First-principles data

| Crystal | Symmetry | System | measured | Functional | V/N [Å³ per atom] |
|---|---|---|---|---|---|
| carbon dioxide phase I | - | under 2 GPa | CO2 (Pa-3) at ambient pressure: volume = 14.82 Å³/atom (150 K, diffraction) | rVV10 | 12 |
| hexagonal Hf3ZrNb2N6 | #187 | - | - | MS-PBEl | 11 |
| tetragonal Ta5Hg | #123 | - | - | MS-PBEl | 18 |
| Mg3HgSe4 | R-3m | - | - | PET-OMAD-S (machine-learned potential) | 21 |
| CuAu-ordered GaAlN2 | P-4m2 | - | - | PBEsol+D3(BJ) | 11 |
| LiCu2Si | Fm-3m | - | volume = 12.04 Å³/atom (diffraction) | r²SCAN+rVV10 | 11 |
| MgHg2S3 | Cm | - | - | HSE06 hybrid DFT | 25 |
| tetragonal MgLa2 | #123 | - | - | r²SCAN+SOC | 34 |
| cubic IrSn2 | #225 | - | volume = 21.22 Å³/atom (diffraction) | PET-OMat-S (machine-learned potential) | 22 |
| Al3BN2As2 | Cm | - | - | HSE06 hybrid DFT | 14 |
| rhombohedral RbK4AuBi2 | #166 | - | - | MS1 | 40 |
| orthorhombic Sr2Zn3Ge | #25 | - | - | HSE06 hybrid DFT | 26 |
| monoclinic Ca4Pd4MgZn | #12 | - | - | HSE06 hybrid DFT | 22 |
| orthorhombic Na2Pd3Se4 | #69 | - | - | rMS-RPBEl | 24 |
| rhombohedral Ga3AlP3Sb | #160 | - | - | GAM | 23 |
| rhombohedral FrBiF6 | #148 | - | - | SOGGA | 20 |
| orthorhombic LaPdPt4 | #65 | - | - | MACE-MPA-0 (machine-learned potential) | 19 |
| tetragonal SrAg2PbS4 | #121 | uniaxially strained by -0.75% along [100] | - | PET-MAD-S 1.6 (machine-learned potential) | 24 |
| hexagonal Sn2Te | #194 | - | - | r²SCAN+SOC | 31 |
| tetragonal Cs2MgH4 | #139 | - | Cs2MgH4 (Pnma): volume = 23.59 Å³/atom (diffraction) | PBEsol+SOC | 19 |
| monoclinic LaBiO2Se | #11 | - | - | GGA-PBEsol | 21 |
| monoclinic SrSnN2O8 | #12 | - | - | r2SCAN meta-GGA | 12 |
| hexagonal Ca2Cu2PAs | #187 | - | - | DFT-LDA | 18 |
| tetragonal MgRh2NiC | #123 | (110) in-plane biaxial strain of -2.4% | - | r2SCAN meta-GGA | 12 |